We ran DFT (PBE) on the (010) surface of HfSnO4 [P21/m] (5.2 Å film) and found that its electron affinity is 4.57 eV.
We ran DFT-LDA on the ordered Ga₀.₇₅Al₀.₂₅N (010) surface [Cm] (6.3 Å thick) and found that its mean distance to the nearest neighbour is 1.837 Å, its distance between the film's outermost nuclei is 4.777 Å and its shortest distance between two atoms is 1.773 Å.
We ran DFT (PBEsol) on CaAgAs [P-62m] and found that its lattice constant a is 7.105 Å, its lattice constant c is 4.248 Å, its density is 5.978 g/cm³, its mean distance to the nearest neighbour is 2.797 Å and its mean distance from As to its 9 nearest neighbours is 2.885 Å. Experimentally, it has a = 7.204, c = 4.27 Å (diffraction).
When Sn_Al (next to 8 Rh) in IrRh₄Al₅ [P4/m] (1 out of 15) is calculated with DFT (PBEsol) (remark: doubtful), the density of states within about 0.4 eV of the Fermi level is 0.350 states/eV per atom.